Calculated properties

Q: What does PBEsol give for HgZnSe2 (mercury zinc selenide) in P3m1?
A: The volumetric mass density is 6.880 g/cc, the mean nearest-neighbor separation is 2.503 angstrom, the a-axis length is 4.145 angstrom, the lattice parameter c is 6.877 angstrom and the avg. NN distance at the Hg site (4 neighbors) is 2.628 angstrom.

Q: What does PBEsol give for cubic BN (-2% equibiaxial strain in (001))?
A: The volumetric mass density is 3.624 g/cc, the mean nearest-neighbor separation is 1.546 angstrom, the d_min(B–first shell) is 1.546 angstrom, the maximum distance from B to its first-shell neighbors is 1.546 angstrom and the strain perpendicular to the (001) plane is 0.911 %.
Measurements on unstrained BN (cubic, zinc blende, F-43m) find a density of 3.4863 g/cm³ (X-ray diffraction).

Task: estimate the PBEsol result for intermetallic Mg4TlAg3 in Im-3m.
Answer: volumetric mass density 6.872 g/cc, mean nearest-neighbor separation 2.906 angstrom, a-axis length 6.710 angstrom, mean separation ⟨d⟩ between thallium and its 8 closest neighbors 2.906 angstrom and mean separation ⟨d⟩ between silver and its 8 closest neighbors 2.906 angstrom

Q: What does PBEsol give for SnO2 in I-42d?
A: The volumetric mass density is 3.796 g/cc, the mean nearest-neighbor separation is 1.955 angstrom, the a-axis length is 5.791 angstrom, the lattice parameter c is 7.862 angstrom and the avg. NN distance at the Sn site (4 neighbors) is 1.955 angstrom.
When SnO2 (tetragonal, P42/mnm) is measured, the density is 7 g/cm³.

Q: What does PBEsol give for intermetallic TaWVRu in F-43m?
A: The volumetric mass density is 14.49 g/cc, the mean nearest-neighbor separation is 2.679 angstrom, the a-axis length is 6.187 angstrom and the avg. NN distance at the V site (8 neighbors) is 2.679 angstrom.

Q: What does PBEsol give for FeSi-type OsSi in P2_13?
A: The volumetric mass density is 13.54 g/cc, the mean nearest-neighbor separation is 2.380 angstrom, the a-axis length is 4.749 angstrom and the avg. NN distance at the Os site (13 neighbors) is 2.718 angstrom.
Experiment gives it a density of 13.704 g/cm³ (X-ray) and a = 4.729 Å (cubic FeSi type, 300 K).

Q: What does PBEsol give for Be4TeS3 in P-43m?
A: The volumetric mass density is 3.366 g/cc, the mean nearest-neighbor separation is 2.163 angstrom, the a-axis length is 5.042 angstrom, the mean separation ⟨d⟩ between tellurium and its 4 closest neighbors is 2.330 angstrom and the mean separation ⟨d⟩ between sulfur and its 4 closest neighbors is 2.139 angstrom.

Q: What does PBEsol give for pyrite-type NiAs2 in Pa-3?
A: The volumetric mass density is 7.436 g/cc, the mean nearest-neighbor separation is 2.370 angstrom, the a-axis length is 5.711 angstrom and the avg. NN distance at the As site (4 neighbors) is 2.390 angstrom.
As measured, it has a density of 7.24 g/cm³ (pyrite, 298 K) and a = 5.763 Å (pyrite, 298 K).

Q: What does PBEsol give for cubic BAs in F-43m (+1.2% equibiaxial strain in (001))?
A: The volumetric mass density is 5.122 g/cc, the mean nearest-neighbor separation is 2.082 angstrom, the d_min(B–first shell) is 2.082 angstrom, the maximum distance from B to its first-shell neighbors is 2.082 angstrom and the strain perpendicular to the (001) plane is -0.633 %.
In the lab, unstrained BAs (F-43m) shows a density of 5.22 g/cm³.

Q: What does PBEsol give for Mg2RhAu in P4/mmm?
A: The volumetric mass density is 9.222 g/cc, the mean nearest-neighbor separation is 2.745 angstrom, the mean separation ⟨d⟩ between rhodium and its 8 closest neighbors is 2.745 angstrom and the mean separation ⟨d⟩ between gold and its 8 closest neighbors is 2.745 angstrom.

Q: What does PBEsol give for intermetallic TiTaNb2 in P4mm?
A: The volumetric mass density is 9.979 g/cc, the mean nearest-neighbor separation is 2.813 angstrom, the a-axis length is 3.260 angstrom, the lattice parameter c is 6.492 angstrom and the Nb-site bond distance averaged over the first neighbor shell is 2.933 angstrom.

Q: What does PBEsol give for B2 CoAl in Pm-3m?
A: The volumetric mass density is 6.360 g/cc, the mean nearest-neighbor separation is 2.442 angstrom, the a-axis length is 2.820 angstrom and the avg. NN distance at the Co site (8 neighbors) is 2.442 angstrom.
Measurements on it find a density of 6.14 g/cm³ (B2, from lattice parameters) and a = 2.86 Å.